Computed values

Ga₂Al₂NAs₃ (space group No. 25) was studied in PBEsol, where its formation energy equals -0.32 eV/atom.
magnesium metavanadate (MgV₂O₆) (space group No. 12) was studied in HSE06, where its formation energy equals -2.54 eV/atom. Experiment gives it a formation enthalpy of -2200 kJ/mol (298 K, Kubaschewski's thermochemical tables).
Cs2Mg2Au2SeS3 (space group Cm) was studied in TASK (remark: doubtful), where its hole mass (harmonic mean over directions) equals 0.588 m_e.
Within r2SCAN, α-Rb2Te (space group Pnma) is found to have a mean electronic relative permittivity of 3.633 and a long-wavelength refractive index (mean over directions) of 1.906.
LaKSeTe (space group No. 160) was studied in TASK, where its electron effective mass equals 0.81 m_e.
ordered Hg₀.₅Zn₀.₅S (space group No. 156) was studied in PET-OMAD-S (machine-learned potential), where its volume equals 22.1 Å³/atom.
Within PBEsol, MgCdSSe (space group R3m) (-2.25% biaxial strain in the (0001) plane) is found to have an energy relative to the unstrained cell of 7.843 meV/atom and a mean in-plane stress, positive in tension of -2.127 GPa.
dihafnium nitride (Hf₂N) (space group No. 58) was studied in HSE12s, where its density of states within about 0.2 eV of the Fermi level equals 0.322 states/eV per atom.
Zn₂MgSeTe₂ (space group No. 44) (+2.25% shear strain between [100] and [010]) was studied in r2SCAN+D3(BJ)-ATM+SOC, where its calculated band gap equals 2.01 eV.
SiSSe (space group No. 12) (-1.5% biaxial strain in the (001) plane) was studied in SevenNet-0+D3(BJ) (machine-learned potential) (remark: without LO-TO splitting), where its highest zone-center phonon equals 564 cm-1.
Mn2N (space group P63/mmc) (at 2 GPa) was studied in LDA, where its density of states within about 0.2 eV of the Fermi level equals 0.825 states/eV per atom.
Within PET-OMAD-S (machine-learned potential), rock-salt rubidium iodide is found to have a volume of 48.5 Å³/atom. In the lab, RbI (Fm-3m) shows a volume of 49.47 Å³/atom (diffraction).
Within r2SCAN+SOC, MoRu3Si4 (space group R3) is found to have a density of states within about 0.2 eV of the Fermi level of 0.584 states/eV per atom.
KGaGeSe4 (space group I-4) was studied in r2SCAN, where its static dielectric constant equals 8.1.
InRh₂Li (space group No. 225) was studied in HSE06, where its calculated band gap equals 0.00 eV.
Within SOGGA11, Mo₅Ti (space group No. 12) is found to have a density of states within about 0.2 eV of the Fermi level of 0.568 states/eV per atom.